Benchmark for TbHP4O12 (P21/c)

Volume: calculated: r2SCAN 12.89 Å³/atom | lab: 12.79 Å³/atom (293 K, diffraction)